When zinc metasilicate in R32 (-1.5% (0001) biaxial strain) is calculated with r2SCAN, the cell volume per atom is 9 Å3/atom. When unstrained ZnSiO3 (C2/c) is measured, the volume is 11.05 Å³/atom (diffraction).
When FeMn$_5$ in Cmmm is calculated with PET-OMat-S (machine-learned potential), the formation energy is 0.0 eV atom⁻¹.